When hexagonal close-packed technetium is calculated with rev-vdW-DF2, the isotropic shear modulus is 143 GPa, the isotropic Young's modulus is 372 GPa, the isotropic Poisson's ratio is 0.301, the elastic constant C11 is 506 GPa, the elastic constant C12 is 236 GPa and the elastic constant C13 is 186 GPa. As measured, it has a shear modulus of 122 GPa (hcp, polycrystal, 298 K), a Young's modulus of 322 GPa (hcp) and a Poisson's ratio of 0.31 (hcp).
When xenotime erbium phosphate is calculated with PET-OMat, harmonic, on a structure that the potential relaxed and DFT didn't (remark: without LO-TO splitting), the top optical phonon is 1015 cm⁻¹. As measured, ErPO4 (I41/amd) has a highest zone-centre phonon of 1060 cm⁻¹ (single crystal, 295 K, polarised Raman scattering).